Calculated properties

DFT-PBEsol run on niobium mononitride in #225 finished: aggregate shear modulus = 141 GPa, polycrystalline Young's modulus E = 371 GPa, Poisson coefficient ν in the isotropic approximation = 0.316, C11 = 741 GPa, C12 = 134 GPa, C13 = 134 GPa; vs measured: shear modulus 165 GPa (Voigt average of elastic constants measured by neutron scattering), Young's modulus 360 GPa (cubic, 298 K), Poisson's ratio 0.26 (sound velocity), C11 608 GPa (295 K, neutron scattering), C12 134 GPa (295 K, neutron scattering)
BEEF-vdW run on rock-salt TaC in Fm-3m finished: aggregate shear modulus = 219 GPa, polycrystalline Young's modulus E = 536 GPa, Poisson coefficient ν in the isotropic approximation = 0.225, C11 = 728 GPa, C12 = 123 GPa, C13 = 123 GPa; vs measured: shear modulus 220 GPa (B1, 300 K), Young's modulus 537 GPa (face-centered cubic), Poisson's ratio 0.24 (298 K), C11 595 GPa (B1, single crystal, ultrasonics), C12 150 GPa (B1, single crystal, neutron data)
r²SCAN+D4 run on gadolinium lithium fluoride in #88 finished: aggregate shear modulus = 31.7 GPa, polycrystalline Young's modulus E = 84.6 GPa, Poisson coefficient ν in the isotropic approximation = 0.335, C11 = 118 GPa, C12 = 58.1 GPa, C13 = 66.0 GPa
PBE0 run on spinel zinc gallate in #227 finished: aggregate shear modulus = 89.1 GPa, polycrystalline Young's modulus E = 232 GPa, Poisson coefficient ν in the isotropic approximation = 0.304, C11 = 273 GPa, C12 = 160 GPa, C13 = 160 GPa; vs measured: Young's modulus 227 GPa (polycrystal)
B3LYP run on CaCu5-type lanthanum pentanickel finished: aggregate shear modulus = 46.0 GPa, polycrystalline Young's modulus E = 122 GPa, Poisson coefficient ν in the isotropic approximation = 0.325, C11 = 182 GPa, C12 = 108 GPa, C13 = 68.3 GPa; vs measured: shear modulus 62.34 GPa (polycrystal, 0 K, resonant ultrasound), Young's modulus 162.8 GPa (0 K, resonant ultrasound), Poisson's ratio 0.31 (ultrasound), C11 190 GPa (hexagonal), C12 96.9 GPa (hexagonal), C13 84.8 GPa (hexagonal)
vdW-DF-cx run on TlCl in Pm-3m finished: aggregate shear modulus = 12.8 GPa, polycrystalline Young's modulus E = 33.4 GPa, Poisson coefficient ν in the isotropic approximation = 0.309, C11 = 47.7 GPa, C12 = 20.0 GPa, C13 = 20.0 GPa; vs measured: shear modulus 9.24 GPa (CsCl type, 300 K, Hill average from single-crystal constants, ultrasonic pulse), Young's modulus 24 GPa, Poisson's ratio 0.33 (CsCl type, 300 K, Hill average from single-crystal constants, ultrasonic pulse), C11 40.1 GPa (single crystal), C12 15.5 GPa (cubic, single crystal, 298 K)
DFT (r2SCAN) run on alpha-Al2O3 in R-3c finished: aggregate shear modulus = 168 GPa, polycrystalline Young's modulus E = 414 GPa, Poisson coefficient ν in the isotropic approximation = 0.234, C11 = 506 GPa, C12 = 165 GPa, C13 = 121 GPa; vs measured: shear modulus 152 GPa (α, 99.5% purity commercial ceramic), Young's modulus 370 GPa (sapphire, single crystal), Poisson's ratio 0.25 (ruby), C11 497.3 GPa (sapphire, single crystal), C12 163.97 GPa (trigonal, single crystal, 300 K), C13 110.9 GPa (single crystal, 300 K)
rVV10 run on pyrite iron(II) disulfide finished: aggregate shear modulus = 124 GPa, polycrystalline Young's modulus E = 288 GPa, Poisson coefficient ν in the isotropic approximation = 0.164, C11 = 362 GPa, C12 = 33.9 GPa, C13 = 33.9 GPa; vs measured: shear modulus 132.5 GPa (pyrite), Young's modulus 286.8 GPa (pyrite, 298 K, average value), Poisson's ratio 0.15 (pyrite, isotropic polycrystalline average), C11 360.9 GPa (pyrite, single crystal, bending and twisting rods), C12 31 GPa (single crystal, 300 K)
revPBE+D3 run on cementite (Fe3C) in Pnma finished: aggregate shear modulus = 86.8 GPa, polycrystalline Young's modulus E = 231 GPa, Poisson coefficient ν in the isotropic approximation = 0.330, C11 = 386 GPa, C12 = 167 GPa, C13 = 138 GPa; vs measured: shear modulus 74 GPa (laser ultrasonics at room temperature), Young's modulus 196 GPa (cementite, polycrystal), Poisson's ratio 0.361 (cementite)
BEEF-vdW run on cubic hafnium(IV) nitride in #220 finished: aggregate shear modulus = 116 GPa, polycrystalline Young's modulus E = 292 GPa, Poisson coefficient ν in the isotropic approximation = 0.263, C11 = 383 GPa, C12 = 117 GPa, C13 = 117 GPa
vdW-DF2 run on half-Heusler HfCoSb finished: aggregate shear modulus = 65.4 GPa, polycrystalline Young's modulus E = 165 GPa, Poisson coefficient ν in the isotropic approximation = 0.263, C11 = 218 GPa, C12 = 65.5 GPa, C13 = 65.5 GPa; vs measured: Young's modulus 192 GPa (half-Heusler, polycrystal, PEM)
BEEF-vdW run on BaSO4 in Pnma finished: aggregate shear modulus = 16.9 GPa, polycrystalline Young's modulus E = 45.3 GPa, Poisson coefficient ν in the isotropic approximation = 0.339, C11 = 77.6 GPa, C12 = 38.5 GPa, C13 = 30.2 GPa; vs measured: shear modulus 23.8 GPa (barite, isotropic polycrystalline average), Young's modulus 57.8 GPa (barite, polycrystal, natural massive barite), Poisson's ratio 0.33 (barite, isotropic polycrystal average)
revTPSS run on tetraberyllium boride in #129 finished: aggregate shear modulus = 152 GPa, polycrystalline Young's modulus E = 335 GPa, Poisson coefficient ν in the isotropic approximation = 0.100, C11 = 377 GPa, C12 = -13.6 GPa, C13 = 55.5 GPa; vs measured: shear modulus 135 GPa (ceramic, contains BeO and BeB2 impurities, some porosity), Poisson's ratio 0.094 (ceramic, 1.5% voids)
optB86b-vdW run on wolframite-type indium tantalate finished: aggregate shear modulus = 70.1 GPa, polycrystalline Young's modulus E = 186 GPa, Poisson coefficient ν in the isotropic approximation = 0.324, C11 = 250 GPa, C12 = 148 GPa, C13 = 145 GPa
HSEsol run on EuB6 in Pm-3m finished: aggregate shear modulus = 117 GPa, polycrystalline Young's modulus E = 282 GPa, Poisson coefficient ν in the isotropic approximation = 0.204, C11 = 459 GPa, C12 = 9.4 GPa, C13 = 9.4 GPa; vs measured: C11 415 GPa (single crystal, 200 K, ultrasonic), C12 42 GPa (single crystal, 200 K, ultrasonic)
rVV10 run on germanium finished: aggregate shear modulus = 41.1 GPa, polycrystalline Young's modulus E = 98.8 GPa, Poisson coefficient ν in the isotropic approximation = 0.204, C11 = 95.7 GPa, C12 = 35.5 GPa, C13 = 35.5 GPa; vs measured: shear modulus 54.5 GPa (isotropic aggregate from single-crystal elastic data), Young's modulus 130.3 GPa (cubic, 298 K), Poisson's ratio 0.26 (296 K), C11 128.5 GPa (cubic, 298 K), C12 48.3 GPa (single crystal, 300 K)
optB86b-vdW run on B32 LiIn finished: aggregate shear modulus = 10.6 GPa, polycrystalline Young's modulus E = 29.0 GPa, Poisson coefficient ν in the isotropic approximation = 0.364, C11 = 37.7 GPa, C12 = 34.3 GPa, C13 = 34.3 GPa; vs measured: C11 55.89 GPa (single crystal, 293 K, ultrasonic), C12 41.69 GPa (single crystal, 293 K, ultrasonic)
DFT-PBE run on Ca3 Cr2 O12 Si3 in #230 finished: aggregate shear modulus = 84.8 GPa, polycrystalline Young's modulus E = 213 GPa, Poisson coefficient ν in the isotropic approximation = 0.253, C11 = 274 GPa, C12 = 77.7 GPa, C13 = 77.7 GPa; vs measured: shear modulus 92 GPa (uvarovite garnet), C11 304 GPa (uvarovite, garnet, single crystal, 298 K), C12 91 GPa (uvarovite, garnet, single crystal, 298 K)
PBE0 run on zircon-type dysprosium vanadate finished: aggregate shear modulus = 54.9 GPa, polycrystalline Young's modulus E = 146 GPa, Poisson coefficient ν in the isotropic approximation = 0.328, C11 = 254 GPa, C12 = 47.5 GPa, C13 = 89.7 GPa; vs measured: C11 242 GPa (tetragonal I4_1/amd, 298 K, Brillouin scattering), C12 50 GPa (tetragonal I4_1/amd, 298 K, Brillouin scattering)
DFT (LDA) run on NaBrO3 in P213 finished: aggregate shear modulus = 22.9 GPa, polycrystalline Young's modulus E = 58.1 GPa, Poisson coefficient ν in the isotropic approximation = 0.266, C11 = 77.7 GPa, C12 = 23.2 GPa, C13 = 23.2 GPa; vs measured: shear modulus 16.69 GPa (cubic, single crystal, 300 K, Hill average of single-crystal constants, adiabatic, ultrasonic pulse), Poisson's ratio 0.265 (cubic, single crystal, 298 K, Hill average of single-crystal constants, adiabatic, ultrasonic pulse), C11 55.7 GPa (single crystal, 298 K, ultrasonic), C12 17 GPa (single crystal, 298 K, ultrasonic)
PBE+D3 run on trippkeite copper(II) metaarsenite finished: aggregate shear modulus = 9.62 GPa, polycrystalline Young's modulus E = 26.2 GPa, Poisson coefficient ν in the isotropic approximation = 0.359, C11 = 29.8 GPa, C12 = 27.2 GPa, C13 = 15.8 GPa
revPBE run on half-Heusler ErPdBi finished: aggregate shear modulus = 35.6 GPa, polycrystalline Young's modulus E = 92.4 GPa, Poisson coefficient ν in the isotropic approximation = 0.296, C11 = 119 GPa, C12 = 54.1 GPa, C13 = 54.1 GPa; vs measured: Young's modulus 110 GPa (half-Heusler, polycrystal, spark plasma sintered, PEM)
rVV10 run on rock-salt calcium telluride finished: aggregate shear modulus = 24.6 GPa, polycrystalline Young's modulus E = 60.8 GPa, Poisson coefficient ν in the isotropic approximation = 0.237, C11 = 86.8 GPa, C12 = 14.4 GPa, C13 = 14.4 GPa
r²SCAN+D3 run on TiFe in Pm-3m finished: aggregate shear modulus = 121 GPa, polycrystalline Young's modulus E = 305 GPa, Poisson coefficient ν in the isotropic approximation = 0.262, C11 = 439 GPa, C12 = 101 GPa, C13 = 101 GPa; vs measured: C11 310 GPa (B2 (CsCl type), ultrasonic resonance and velocity), C12 86 GPa (B2 (CsCl type), ultrasonic resonance and velocity)
HSE06+D3 run on hexagonal close-packed rhenium finished: aggregate shear modulus = 212 GPa, polycrystalline Young's modulus E = 547 GPa, Poisson coefficient ν in the isotropic approximation = 0.289, C11 = 752 GPa, C12 = 307 GPa, C13 = 239 GPa; vs measured: shear modulus 178.6 GPa, Young's modulus 462 GPa (hexagonal close-packed, 293 K), Poisson's ratio 0.26 (polycrystal, 298 K), C11 616 GPa (hcp), C12 275.3 GPa (hexagonal, single crystal, 298 K), C13 195.9 GPa (hexagonal, single crystal, 293 K, ultrasonic)
revPBE run on As2 In2 Sr1 in #194 finished: aggregate shear modulus = 26.8 GPa, polycrystalline Young's modulus E = 65.4 GPa, Poisson coefficient ν in the isotropic approximation = 0.221, C11 = 75.5 GPa, C12 = 18.7 GPa, C13 = 21.5 GPa
PBE0 run on pyrochlore yttrium dititanate in #227 finished: aggregate shear modulus = 113 GPa, polycrystalline Young's modulus E = 288 GPa, Poisson coefficient ν in the isotropic approximation = 0.269, C11 = 372 GPa, C12 = 126 GPa, C13 = 126 GPa; vs measured: C11 329.5 GPa (single crystal, resonant ultrasound spectroscopy)
PBE+D3 run on matlockite-type strontium chlorofluoride finished: aggregate shear modulus = 25.8 GPa, polycrystalline Young's modulus E = 66.3 GPa, Poisson coefficient ν in the isotropic approximation = 0.287, C11 = 87.8 GPa, C12 = 28.1 GPa, C13 = 39.9 GPa; vs measured: C11 93.8 GPa (ultrasonic and Brillouin scattering), C12 29.6 GPa (ultrasonic and Brillouin scattering)
vdW-DF-cx run on monoclinic zirconium dioxide in #14 finished: aggregate shear modulus = 91.6 GPa, polycrystalline Young's modulus E = 231 GPa, Poisson coefficient ν in the isotropic approximation = 0.260, C11 = 286 GPa, C12 = 159 GPa, C13 = 74.0 GPa; vs measured: shear modulus 96 GPa (monoclinic, polycrystal, 298 K), Young's modulus 250 GPa (monoclinic), Poisson's ratio 0.3 (monoclinic, ceramic)
optB86b-vdW run on scandium aluminate perovskite finished: aggregate shear modulus = 124 GPa, polycrystalline Young's modulus E = 312 GPa, Poisson coefficient ν in the isotropic approximation = 0.260, C11 = 438 GPa, C12 = 151 GPa, C13 = 135 GPa; vs measured: shear modulus 140 GPa (perovskite, isotropic aggregate)
PBE0 run on cubic BaF2 in Fm-3m finished: aggregate shear modulus = 25.8 GPa, polycrystalline Young's modulus E = 67.4 GPa, Poisson coefficient ν in the isotropic approximation = 0.306, C11 = 92.9 GPa, C12 = 40.5 GPa, C13 = 40.5 GPa; vs measured: shear modulus 25.1 GPa (frankdicksonite, 298 K), Young's modulus 65.8 GPa, Poisson's ratio 0.31 (fluorite), C11 91.99 GPa (single crystal, 298 K), C12 41.1 GPa (at 300 K, by ultrasonic pulse echo, on a single crystal)
BEEF-vdW run on beryllium in #194 finished: aggregate shear modulus = 157 GPa, polycrystalline Young's modulus E = 332 GPa, Poisson coefficient ν in the isotropic approximation = 0.0573, C11 = 305 GPa, C12 = 32.0 GPa, C13 = 11.9 GPa; vs measured: shear modulus 147 GPa, Young's modulus 303 GPa (fiber), Poisson's ratio 0.033 (single crystal, Hill average of measured single-crystal constants), C11 292.3 GPa (hcp, single crystal, 298 K), C12 26.7 GPa (hcp, single crystal), C13 14 GPa (hcp, single crystal)